Computed values

Crystal	Symmetry	Case	Theory	Remark	Result	observed
Mg2CdZn2Se5	I-4m2	neutral Cd-on-Zn antisite, 30-atom supercell, referenced to the pure elements	MACE-MPA-0 (machine-learned potential)	-	formation energy 0.17 eV	-
TiCuAgF8	P3m1	-	PBEsol+DMFT	-	largest lasting moment of a d shell in the paramagnet 0.983 μB; largest instantaneous moment of a d shell 0.994 μB; mass enhancement of the quasiparticles 1.000	-
V2CoNi2Si4	P3m1	-	DFT (r2SCAN)	-	formation energy -0.20 eV per atom	-
α-Na2Cr2O7	P-1	Cl substituting for O (site 1 of 7), 1 in 28	DFT (LDA)	doubtful	calculated widest gap near the Fermi level 1.750 eV	-
(101)-oriented Ba4Sr4Ca5 surface	I4/m	16.5-Å-thick slab	DFT (r2SCAN)	-	work function 2.56 eV	-
ScS	P63/mmc	-	DFT (r2SCAN)	-	volume 17.8 Å³ per atom	ScS (Fm-3m): volume 17.23 Å³/atom (diffraction)
(11-20)-oriented Hf2Ta2C3 surface	R3m	8.0-Å-thick slab	DFT (r2SCAN)	-	mean distance to the nearest neighbour 2.123 Å; distance between the film's outermost nuclei 6.562 Å; shortest distance between two atoms 2.022 Å	-
NiC4N2H8O4	C2/m	-	hybrid DFT (HSE06)	-	calculated band gap 3.47 eV	-
In3N2P	Cc	Ge atom occupying a P lattice site, 1 out of 6	DFT (r2SCAN)	doubtful	net spin moment of the cell 0.407 μB; largest spin moment on one atom 0.105 μB	-
B2 TiRu	-	Sc atom occupying a Ru lattice site, Sc doping level: 25%	optB88-vdW	-	density of states within about 0.4 eV of the Fermi level 0.963 states/eV per atom	-
(001)-oriented Y2SnTe4 surface	C2/m	6.8-Å-thick slab	HSE12s+SOC	doubtful: it includes the strain energy of another functional's geometry	surface energy 0.97 J/m²	-
(10-11)-oriented KBS2 surface	R-3c	10.7-Å-thick slab	DFT-PBEsol	-	surface energy 0.17 J/m²	-
ScHf2Zn9	C2/m	Cd atom occupying a Zn lattice site (site 2 of 3), 1 out of 27	DFT (r2SCAN)	-	lattice constant a 8.997 Å; lattice constant b 5.192 Å; lattice constant c 8.766 Å; mean distance from the doped site to its 6 nearest neighbours 2.661 Å; change in volume per atom 1.317 %	-
YPd5Te	P4/mmm	neutral Y vacancy, 28-atom cell, from the pure elements	SevenNet-l3i5 (machine-learned potential)	-	formation energy 4.38 eV	-
La6Rh2CoAu	R3	Ir atom occupying a Rh lattice site (next to 1 Au and 6 La), 1 out of 8	TM	-	density of states within about 0.4 eV of the Fermi level 0.876 states/eV per atom	-
(110)-oriented YMnAu4 surface	P4/mmm	5.0-Å-thick slab	DFT (r2SCAN)	-	net magnetic moment 0.78 μB per atom	-
ordered AlAs0.75Sb0.25	Cm	Si atom occupying an As lattice site (site 3 of 4), 1 out of 12	r2SCAN+SOC	-	calculated widest gap near the Fermi level 1.084 eV; calculated gap between filled and empty levels 0.000 eV	-
ordered Ge0.4Si0.6C	-	P atom occupying a Si lattice site (site 2 of 3) in a sheet, 1 out of 12	DFT (LDA)	-	density of states within about 0.4 eV of the Fermi level 0.111 states/eV per atom	-
Ba3In2As4	C2/m	-	DFT (r2SCAN)	-	lattice constant a 15.08 Å; lattice constant b 4.480 Å; lattice constant c 10.28 Å; density 5.436 g/cm³; mean distance to the nearest neighbour 2.846 Å; β of the conventional cell 124.1 °	-
C	P6/mmm	B substituting for C, 1 in 36	DFT (r2SCAN)	doubtful: it includes the strain energy of another functional's geometry	substitution energy 1.15 eV	-
(001)-oriented TiTaGe surface	I4/mmm	14.1-Å-thick slab	hybrid DFT (HSE06)	doubtful: it includes the strain energy of another functional's geometry	surface energy 1.61 J/m²	-
TaPt	Pmma	Al atom occupying a Pt lattice site, 1 out of 16	SevenNet-0 (machine-learned potential)	-	substitution energy 0.46 eV	-
(100)-oriented YIr3 surface	C2/m	12.9-Å-thick slab	hybrid DFT (HSE06)	-	calculated band gap 0.00 eV	bulk YIr3 (R-3m): band gap 0 eV (a metal, no gap)
(100)-oriented MoAlSb surface	I4mm	8.6-Å-thick slab	DFT (LDA)	-	density of states within about 0.2 eV of the Fermi level 0.817 states/eV per atom	-